Within DFT (LDA), TaPtSe3Te (Cm, monoclinic) (biaxially strained by -2.4% in the (100) plane) (remark: doubtful: the average over energy may be far from the value at the Fermi level itself, and can even change the other way) is found to have a density of states within about 0.2 eV of the Fermi energy of 0.572 states/eV per atom. Within MACE-MPA-0+D3(BJ) (machine-learned potential), Ba2LaTaO6 (P21/c, monoclinic) is found to have a formation energy of -3.33 eV/atom. MgZn3Te4 (P-43m, cubic) (biaxially strained by -1.5% in the (110) plane) was studied in DFT-PBEsol, where its lowest zone-center optical phonon frequency (negative if imaginary) equals 48.59 cm^-1, its average electronic part of the relative permittivity equals 8.097 and its polarization-averaged long-wavelength refractive index equals 2.846. Within r2SCAN+rVV10, Sn2PtSe6 (P-31m, trigonal) (biaxially strained by +1.5% in the (0001) plane) is found to have a strain perpendicular to the (0001) plane of -1.655 %. Sr3NF3 (Pm-3m, cubic) was studied in optPBE-vdW, where its directional harmonic mean hole mass ⟨1/mh*⟩⁻¹ equals 0.560 m₀, its isotropic shear modulus μ (Hill approximation) equals 39.80 GPa, its modulus of elasticity (Hill average) equals 97.86 GPa, its elastic stiffness constant C11 equals 132.9 GPa and its elastic stiffness constant C12 equals 23.93 GPa. Within HISS, D03 Fe3Ga (Fm-3m) (at 4 GPa) is found to have a volume per atom of 12.5 Å³ per atom. Experiment gives Fe3Ga (Pm-3m) at ambient pressure a volume of 12.45 Å³/atom (diffraction). fergusonite LuNbO4 (C2/c, monoclinic) (+2.4% uniaxial deformation along [100]) was studied in MACE-MPA-0+D3(BJ) (machine-learned potential), where its volume per atom equals 12.0 Å³ per atom. SrAgLiSi2 (I-4m2, tetragonal) was studied in DFT-HSE06, where its lowest zone-center optical phonon frequency (negative if imaginary) equals 104.6 cm^-1. Within evGW0@PBEsol, BaCaBiTaO6 (Cm) (on the lattice of BaSrBiTaO6) is found to have a theoretical energy gap of 3.95 eV. ZnZrNi2 (P4/mmm, tetragonal) (in the MgZrNi2 lattice) was studied in DFT (LDA), where its lowest zone-center optical phonon frequency (negative if imaginary) equals 109.1 cm^-1. Ga2SeTe2 (Cc, monoclinic) was studied in MACE-MPA-0 (machine-learned potential), where its isotropic shear modulus μ (Hill approximation) equals 15.27 GPa, its modulus of elasticity (Hill average) equals 37.97 GPa, its νH equals 0.244, its longitudinal wave velocity of the polycrystalline aggregate equals 2.982 km/s, its transverse wave speed cT in a polycrystalline solid equals 1.736 km/s and its Debye temperature from elastic constants equals 182.4 K. HgZn7Te8 (P3m1, trigonal) was studied in DFT-r2SCAN (remark: doubtful), where its c-axis lattice thermal conductivity at room temperature equals 1.764 W/m·K. NbRhSi (F-43m) was studied in WC, where its theoretical energy gap equals 0.44 eV. Within DFT-r2SCAN, CaMgAgY (F-43m) (+1.2% uniaxial strain along [110]) is found to have a lowest zone-center optical phonon frequency (negative if imaginary) of 66.28 cm^-1. Within DFT-r2SCAN, InAl3P3As (P3m1, trigonal) is found to have a volume per atom of 22.4 Å³ per atom. Cd2Zn5S5Te2 (R3m, rhombohedral) was studied in DFT-r2SCAN, where its formation energy equals -0.76 eV/atom.